vdW-DF3-opt2 predicts that LiZrPtIn (space group F-43m, #216) (remark: without LO-TO splitting) has a highest phonon wavenumber at q = 0 (without LO–TO splitting) of 366 cm⁻¹.
r²SCAN gives Cs2PoBrCl5 (space group I4mm, #107) ((100) biaxial strain, ε∥ = +3%, ε⊥ = 0) a softest optical mode frequency at q = 0 (negative if unstable) of 21.21 cm⁻¹, a ⟨ε∞⟩ of 2.944 and a long-wavelength index of refraction (isotropic average) of 1.716.
GGA-PBEsol predicts that CaLaAu4 (space group Imm2, #44) has a V/N of 22.4 Å3/atom.
HSE gives MnIrCoGe (space group F-43m, #216) (at 12 gigapascals) a V/N of 12.5 Å3/atom.
GGA-PBEsol gives Zr2SnGeO8 (space group Cmmm) a computed E_gap of 1.73 eV.
SG4 predicts that Rb2SeBr4 (space group I4/mmm) (+2% biaxial strain in the (110) plane) has a V/N of 39.7 Å3/atom.
HSEsol predicts that Cs2Rb2NaAg3S4 (space group Fmm2) (on the lattice of Cs2Rb2K3NaS4) has a computed E_gap of 1.64 eV.
vdW-DF-cx predicts that TiPt2S2Se4 (space group P3m1, #156) has a D(E) averaged from about 0.2 eV below to about 0.2 eV above EF of 0.244 states/eV per atom.
PET-OMAD-S (machine-learned potential) predicts that KBiTe2 (space group R-3m, #166) has a V/N of 36.2 Å3/atom.
WC gives TaNbCo2SiGe (space group I-4, #82) a me* of 0.25 m₀.
r²SCAN gives PbSe2 (space group I4/mcm) (+0.75% biaxial strain in the (001) plane) a strain energy per atom of 0.911 meV per atom and a mean in-plane stress (negative in compression) of 0.720 GPa.
r²SCAN predicts that InAl2P3 (space group P3m1, #156) has a V/N of 22.1 Å3/atom.
PET-OMAD-S (machine-learned potential) predicts that Hf2SiGe (space group Amm2, #38) has a softest optical mode frequency at q = 0 (negative if unstable) of 95.11 cm⁻¹.
DFT-LDA gives SrPdH4 (space group Immm, #71) (remark: without LO-TO splitting) a highest phonon wavenumber at q = 0 (without LO–TO splitting) of 1942 cm⁻¹.
DFT-LDA predicts that CuAu-type CuInS2 has a softest optical mode frequency at q = 0 (negative if unstable) of 67.12 cm⁻¹.
GGA-PBEsol predicts that B2NP (space group P-4m2, #115) ((110) plane strained biaxially by +1.5%) has a strain energy per atom of 6.271 meV per atom and a mean in-plane stress (negative in compression) of 7.783 GPa.
r²SCAN gives Ba3Y2S6 (space group I4/mmm, #139) a me* of 1.01 m₀.
rVV10 predicts that HfSnSe2Te2 (space group P-3m1, #164) (uniaxial strain ∥ [0001]: -3.6%, transverse dimensions constant) has a softest optical mode frequency at q = 0 (negative if unstable) of 27.65 cm⁻¹.
r²SCAN gives SnPbAuI7 (space group P1, #1) a unit-cell edge length a of 4.659 Å, a b of 7.613 Å, a unit-cell edge length c of 12.42 Å, a density of 5.743 g cm⁻³ and a mean nearest-neighbour distance of 2.881 Å.
r²SCAN+D4 predicts that Ca2CdZnSe4 (space group Amm2, #38) has a computed E_gap of 2.01 eV.
rVV10 predicts that NO2 (space group P-1, #2) (at 4 gigapascals) has a softest optical mode frequency at q = 0 (negative if unstable) of 109.0 cm⁻¹.
HSE predicts that RbK2TlBr4 (space group P2/m, #10) (remark: without LO-TO splitting) has a highest phonon wavenumber at q = 0 (without LO–TO splitting) of 121 cm⁻¹.
SCAN+rVV10 gives Nb2N (space group R-3m) (at 8 GPa) a V/N of 13.1 Å3/atom.
r²SCAN predicts that Cd2HfSnO6 (space group R3, #146) has a heat of formation of -2.20 eV per atom.
TASK gives Mg2C3 (space group C2/m) a computed E_gap of 2.23 eV.
HSE gives LiGa3As2Te2 (space group P-4m2, #115) a V/N of 26.0 Å3/atom.
HSE predicts that Cd2Zn5S5Te2 (space group R3m, #160) has a V/N of 24.0 Å3/atom.
r²SCAN predicts that ScPdCuZn (space group F-43m, #216) has a density of 7.652 g cm⁻³, a mean nearest-neighbour distance of 2.703 Å, a unit-cell edge length a of 6.243 Å and a mean Cu-site bond distance (CN = 8) of 2.703 Å.
r²SCAN gives ThNCl (space group R-3m, #166) a computed E_gap of 2.37 eV. As measured, ThNCl (P4/nmm) has a band gap of 3.79 eV (UV-vis diffuse reflectance).
r²SCAN gives NbRu2Pt (space group P4/mmm, #123) (+2.25% shear deformation between [100] and [001]) a softest optical mode frequency at q = 0 (negative if unstable) of 119.6 cm⁻¹.
DFT-LDA predicts that NbCo3 (space group Fmmm, #69) (remark: doubtful) has a V/N of 11.5 Å3/atom.
PET-OMat-S (machine-learned potential) predicts that AuInSn (space group P6_3mc, #186) (remark: without LO-TO splitting) has a highest phonon wavenumber at q = 0 (without LO–TO splitting) of 116 cm⁻¹.